First-principles data

Task: estimate the PBEsol result for Ag2CdSnSe3Te [Cm].
Answer: ρ_calc 5.902 g/cm³, mean distance to the closest neighbouring atom 2.614 Å, a 8.682 Å, cell parameter along the b axis 8.542 Å, lattice constant c 7.498 Å and β (conventional cell) 124.8 deg

Q: What does r²SCAN+D3(BJ) give for La4PdCuZn2 [P-6m2]?
A: The elastic stiffness constant C33 is 20.30 GPa, the elastic stiffness constant C44 is 16.42 GPa, the Poisson's ratio (Voigt–Reuss–Hill average) is 0.239, the longitudinal acoustic velocity (polycrystalline average) is 2.640 km/s, the transverse wave speed cT in a polycrystalline solid is 1.547 km/s and the Debye characteristic temperature from elastic data is 173.0 K.

Q: What does AM05 give for WMoRuNi [Pmm2] (+1.6% uniaxial strain along [010])?
A: The computed Eg is 0.0 eV.

Q: What does PBEsol give for BaLa2SnO6 [R-3, No. 148]?
A: The bulk elastic modulus is 90 GPa.

Task: estimate the HSE12s result for LiIn2S3I [Cm].
Answer: computed Eg 2.4 eV

Q: What does HSE06 give for Ti4CrN4 [I4/m, No. 87] (+1.2% (001) biaxial strain) (remark: doubtful)?
A: The average volume per atom is 10 Å³ per atom.

Q: What does MACE-MPA-0+D3(BJ) (machine-learned potential) give for Ga4SeS3 [C2/m] (C2/m order with 44% unlike pairs)?
A: The total-energy difference E − E(ordered Cm) is -2.444 meV atom⁻¹.

Task: estimate the PBEsol result for Rb6GaBAs4 [C2].
Answer: average volume per atom 37 Å³ per atom

Q: What does PBEsol give for WRh3 [I4/mmm]?
A: The average volume per atom is 14 Å³ per atom.
As measured, WRh3 (P63/mmc) has a volume of 14.00 Å³/atom (diffraction).

Task: estimate the MS2 result for zircon-type ytterbium arsenate (ε_[001] = -3%, uniaxial) (remark: 4f levels left out).
Answer: directionally averaged hole effective mass (harmonic mean) 2.672 m0

Q: What does PBEsol give for o-hafnium oxide [Pca21, No. 29]?
A: The me* is 1.86 m0.

Task: estimate the r²SCAN+D3(BJ) result for C8H28F6N2O4V2 [P-1, No. 2] (at p = 0.5 GPa).
Answer: a 6.857 Å, cell parameter along the b axis 7.938 Å, lattice constant c 8.803 Å, ρ_calc 1.726 g/cm³, mean distance to the closest neighbouring atom 1.208 Å and shortest H–X distance (X in the first shell) 0.985 Å
As measured, C8H28F6N2O4V2 (P-1) has a = 7.012, b = 8.119, c = 9.047 Å (single crystal, single-crystal X-ray diffraction, on the paper's own axes).

Q: What does SCAN give for YTi2N3 [I4/mmm, No. 139] (+1% (001) biaxial strain)?
A: The computed Eg is 0.0 eV.

Task: estimate the PET-OMAD-S+D3(BJ) (machine-learned potential) result for BiSbS4 [P1, No. 1] (ordered P1 structure with 60% unlike-atom pairs).
Answer: total-energy difference E − E(ordered Cm) 1.577 meV atom⁻¹

Q: What does HLE17 give for Ca2Au2Ga3Al [Cm, No. 8] (at p = 2 GPa)?
A: The density of states within about 0.2 eV of the Fermi energy is 0.318 states/eV per atom.

Task: estimate the HSE06 result for TaZnPd6 [P-6m2, No. 187].
Answer: computed Eg 0.0 eV

Q: What does r²SCAN+SOC give for β-TaNO [P21/c, No. 14] (at p = 15 GPa)?
A: The average volume per atom is 10 Å³ per atom.
Experimentally, TaNO (P21/c) at ambient pressure has a volume of 10.66 Å³/atom (diffraction).

Q: What does HSE06 give for PdFe5B2 [Immm] (spins ferromagnetic)?
A: The computed Eg is 0.0 eV.

Task: estimate the LDA result for MgIrRuCoC [Pmmm, No. 47].
Answer: Debye characteristic temperature from elastic data 529.3 K

Q: What does PBEsol give for Y2Si2S7 [C2/m, No. 12]?
A: The computed Eg is 1.3 eV.

Q: What does HSE06 give for Cd2Hg2ZnSe5 [I-4m2, No. 119] (ε_[001] = -2%, uniaxial)?
A: The average transverse strain is 0.841 %.

Task: estimate the PBEsol result for Cd2BiPSe6 [Cmc21, No. 36] (remark: doubtful).
Answer: directionally averaged hole effective mass (harmonic mean) 0.542 m0

Q: What does r2SCAN give for Cu6Ge [R-3m, No. 166] (at p = 4 GPa)?
A: The average volume per atom is 12 Å³ per atom.

Q: What does PBEsol give for calcium oxide?
A: The shear modulus (VRH average) is 80.29 GPa, the polycrystalline Young's modulus (Hill) is 195.7 GPa, the elastic stiffness constant C11 is 229.3 GPa, the elastic stiffness constant C12 is 59.26 GPa and the elastic stiffness constant C44 is 77.27 GPa.
As measured, it has a shear modulus of 81 GPa (rock salt, 298 K, Hill average of single-crystal constants, ultrasonic pulse), a Young's modulus of 181 GPa (polycrystal, 273 K), a C11 of 224 GPa (cubic), a C12 of 62 GPa and a C44 of 81 GPa (single crystal, single-crystal ultrasonics).

Task: estimate the GFN1-xTB (tight binding) result for Sn2Si5 [R3m].
Answer: average volume per atom 25 Å³ per atom

Q: What does r2SCAN give for Ti4SnSiC2 [P-6m2, No. 187] (ε_[11-20] = +1%, uniaxial)?
A: The average transverse strain is -0.219 %.

Task: estimate the HSE06+D3(BJ) result for C16H10CdN4O2 [P-1, No. 2].
Answer: average volume per atom 10 Å³ per atom

Q: What does HSE06+D3 give for C7H6N4S3 [P-1, No. 2]?
A: The me* is 2.48 m0.

Q: What does MACE-MPA-0 (machine-learned potential) give for TaPt2Al5 [I4/mmm] (on the lattice of TaNi2Al5)?
A: The elastic stiffness constant C44 is 115.4 GPa, the Poisson's ratio (Voigt–Reuss–Hill average) is 0.340, the longitudinal acoustic velocity (polycrystalline average) is 6.123 km/s, the transverse wave speed cT in a polycrystalline solid is 3.013 km/s and the Debye characteristic temperature from elastic data is 418.3 K.

Task: estimate the HSE06 result for silver aluminum sulfide [R3m, No. 160].
Answer: computed Eg (direct) 2.814 eV and energy relative to the Ama2 phase -24.30 meV atom⁻¹
When AgAlS2 (I-42d) is measured, the band gap is 3.13 eV (single crystal, room-temperature gap).

Q: What does PBEsol+SOC give for TlUF6 [R-3]?
A: The computed Eg is 0.7 eV.

Task: estimate the r2SCAN result for LaYO3 [R-3] (at 9 GPa).
Answer: average volume per atom 15 Å³ per atom